[GGA-PBEsol] AuCoTaLa (Amm2): calculated electronic band gap = 0.00 eV
[GGA-PBEsol] Ru4N3 (I4/mmm), using the Nb4N3 cell parameters: calculated electronic band gap = 0.00 eV
[GGA-PBEsol] Re2YSiC (Cmcm), uniaxial strain ∥ [100]: -0.75%: calculated electronic band gap = 0.00 eV
[HSE06 hybrid DFT] ZrCe3O8 (P4/mmm): calculated electronic band gap = 3.60 eV
[GGA-PBEsol] PbSi2Ge3 (P3m1): calculated electronic band gap = 0.00 eV
[GGA-PBEsol] LaCuZr2O6 (P4/mmm): calculated electronic band gap = 0.63 eV
[vdW-DF-cx] Fe2Co6NiSi3 (I4/mmm): calculated electronic band gap = 0.00 eV
[DFT-LDA] W2MoTe6, freestanding sheet: calculated electronic band gap = 1.16 eV
[WC] zinc-blende AlAs (F-43m), +1% biaxial strain in the (111) plane: calculated electronic band gap = 1.33 eV [measured: unstrained AlAs (F-43m): band gap = 2.16 eV]
[r2SCAN meta-GGA] Nb2HfCN2 (P3m1): calculated electronic band gap = 0.00 eV
[HSE06@PBE] TaSbO5 (I4mm), at 3 gigapascals: calculated electronic band gap = 3.86 eV
[DFT-LDA] Bi2Te3, freestanding sheet, in-plane εxx = εyy = +0.75%: calculated electronic band gap = 0.92 eV
[GGA-PBEsol] thortveitite-type Cd2As2O7 (C2/m), -2.4% uniaxial strain along [001]: calculated electronic band gap = 1.63 eV
[PBE0@PBE] MoWO6 (P4mm), -1.6% biaxial strain in the (001) plane: calculated electronic band gap = 2.34 eV
[GW (G0W0@PBE)] cubic perovskite SnPbO3, Pm-3m starting model: calculated electronic band gap = 2.64 eV [measured: SnPbO3 (Fd-3m): band gap = 2.8 eV (powder, UV-vis diffuse reflectance)]
[HSE03] Ga3InAs4 (P3m1): calculated electronic band gap = 0.56 eV [measured: In0.25Ga0.75As (alloy, F-43m): band gap = 1.18 eV (film, strained on GaAs, optical measurement)]
[SCAN] Ga7InP5As3 (Cm), uniaxial strain ∥ [010]: +2%: calculated electronic band gap = 0.95 eV
[B3LYP] CuAu-ordered InGaSb2 (P-4m2) (remark: doubtful: the run may have ended in a false, metastable or unconverged electronic or spin state): calculated electronic band gap = 0.43 eV [measured: Ga0.5In0.5Sb (alloy, F-43m): band gap = 0.43 eV]
[r2SCAN+D3(BJ)-ATM] NbBaS3 (P63/mmc): calculated electronic band gap = 0.00 eV
[HSE06@PBE] BiSbSe3 (Cc), (100) biaxial strain, ε = +1%: calculated electronic band gap = 1.19 eV
[GW (G0W0@PBEsol)] Mg2AsBr (R3m), at 8 gigapascals: calculated electronic band gap = 1.04 eV
[r2SCAN+rVV10] HfZrSiGe (Pmm2), using the ZrTiSiGe cell parameters: calculated electronic band gap = 0.00 eV
[RPBE] Ti3SrBa2O9 (P4mm): calculated electronic band gap = 1.82 eV
[HSE06@PBE] Al2YLaO6 (R32), uniaxial strain ∥ [0001]: -2%: calculated electronic band gap = 6.65 eV